[r²SCAN] BaCdPCl (#160): cell volume per atom = 30.1 Å³/atom
[r²SCAN] AgAlSiTe4 (I-4), +2.4% uniaxial strain along [001]: cell volume per atom = 31.3 Å³/atom
[PET-OMat-S (machine-learned potential)] Sc2In2Al3N7 (#8): cell volume per atom = 10.8 Å³/atom
[SCAN] ordered AlP0.2Sb0.8 (#82), pressure: 4.5 GPa: cell volume per atom = 25.6 Å³/atom
[GGA-PBEsol] ordered Mg3Si0.5Ge1.5 (#71): cell volume per atom = 19.6 Å³/atom
[r²SCAN] Nb3PbC (#63): cell volume per atom = 17.1 Å³/atom
[GFN1-xTB (tight binding)] Cu7Ag (#187): cell volume per atom = 14.6 Å³/atom
[GGA-PBEsol] Pd10Au2SeS (#139), +2% [001] uniaxial strain: cell volume per atom = 15.5 Å³/atom
[SevenNet-l3i5 (machine-learned potential)] yttrium monocarbide (YC) (#63): cell volume per atom = 15.4 Å³/atom
[PET-OMat-S (machine-learned potential)] Ca2AuZn2 (#71): cell volume per atom = 23.1 Å³/atom
[GGA-PBEsol] zinc-blende gallium nitride (#216), -1.6% [110] uniaxial strain: cell volume per atom = 11.3 Å³/atom; vs experiment: unstrained GaN (P63mc): volume 11.52 Å³/atom (diffraction)
[GGA-PBEsol] MnPtFeSn (#216), pressure: 4 GPa: cell volume per atom = 14.3 Å³/atom
[GGA-PBEsol] Ga7P2Bi2Sb3 (#160): cell volume per atom = 26.9 Å³/atom
[optB88-vdW] cubic magnesium germanide: cell volume per atom = 22.1 Å³/atom
[SevenNet-l3i5 (machine-learned potential)] gallium(III) selenide (Ga2Se3) (#148): cell volume per atom = 22.9 Å³/atom; vs experiment: Ga2Se3 (Cc): volume 24.56 Å³/atom (diffraction)
[r²SCAN] Rh4Ga3Ge (#146): cell volume per atom = 14.2 Å³/atom
[r²SCAN] Nb3Ti2Mo2 (#166): cell volume per atom = 16.9 Å³/atom
[r²SCAN] Rh3Ni3Ru2Al8 (#123), P4/mmm-ordered, unlike-pair fraction 50%: cell volume per atom = 12.7 Å³/atom
[GGA-PBEsol] Ti3Mo4 (#139), pressure: 5 GPa: cell volume per atom = 15.2 Å³/atom
[r²SCAN] CrNi3As2 (#72): cell volume per atom = 13.0 Å³/atom
[MACE-MPA-0 (machine-learned potential)] Al (R-3m): cell volume per atom = 23.5 Å³/atom; vs experiment: Al (Fm-3m): volume 16.60 Å³/atom (diffraction)
[PET-OMat-S (machine-learned potential)] LiAgAlGaS4 (I-4): cell volume per atom = 21.1 Å³/atom
[MACE-MPA-0 (machine-learned potential)] SrMg3Ge8O20 (#6): cell volume per atom = 10.9 Å³/atom
[GGA-PBEsol] Cu4As6N12O (#217): cell volume per atom = 12.8 Å³/atom
[LDA] SiCl3 (#148): cell volume per atom = 25.4 Å³/atom
[SevenNet-l3i5 (machine-learned potential)] cadmium metagermanate (CdGeO3) (#167): cell volume per atom = 10.8 Å³/atom; vs experiment: CdGeO3 (C2/c): volume 12.98 Å³/atom (diffraction)
[r²SCAN] Mn3Pd4In (#139), pressure: 4 GPa (remark: not the ground state): cell volume per atom = 15.2 Å³/atom
[GGA-PBEsol] Ni2Cu (Immm): cell volume per atom = 10.7 Å³/atom
[r²SCAN] Fe2Pd2Ni5 (#12), (010) plane strained biaxially by -1.5%: cell volume per atom = 11.8 Å³/atom
[HSE] CsSiN (P4/nmm): cell volume per atom = 35.0 Å³/atom
[PET-MAD-S 1.6 (machine-learned potential)] Mg4CuPdGe2 (#187), +2% [1-100] uniaxial strain: cell volume per atom = 17.9 Å³/atom
[BLYP] Cu3AgCd2Si2Se8 (#5): cell volume per atom = 25.4 Å³/atom